DFT results

r2SCAN run on Zr2V2MoIr (No. 63) finished: cell volume per atom = 17 Å³/atom
MACE-MPA-0 (machine-learned potential) run on Pt4Ag (No. 87) finished: cell volume per atom = 16 Å³/atom
PBEsol run on MgCd2Se3 (No. 164) finished: cell volume per atom = 22 Å³/atom
MACE-MPA-0 (machine-learned potential) run on MgZn3SeTe3 (No. 25) finished: cell volume per atom = 29 Å³/atom
HSE06 run on Sr3ZnNb2O9 (P-3m1) finished: cell volume per atom = 13 Å³/atom
PET-OMat-S (machine-learned potential) run on LaSc5Rh4 (No. 123) finished: cell volume per atom = 19 Å³/atom
r2SCAN run on Ta3AsP2 (No. 187) finished: cell volume per atom = 16 Å³/atom
r2SCAN run on Sr4AlGa5 (Amm2) finished: cell volume per atom = 28 Å³/atom
r2SCAN run on YRu2Ge2 (No. 139) finished: cell volume per atom = 18 Å³/atom [measured: volume = 17.56 Å³/atom (diffraction)]
r2SCAN run on ordered In0.6Al0.4Sb (No. 160) finished: cell volume per atom = 33 Å³/atom
r2SCAN run on Cs4BeAsP (No. 160) finished: cell volume per atom = 42 Å³/atom
r2SCAN run on WGa2SbO8 (No. 65) (remark: doubtful: the cells may be in different spin or electronic states, so their differences needn't come from the stated change) finished: cell volume per atom = 11 Å³/atom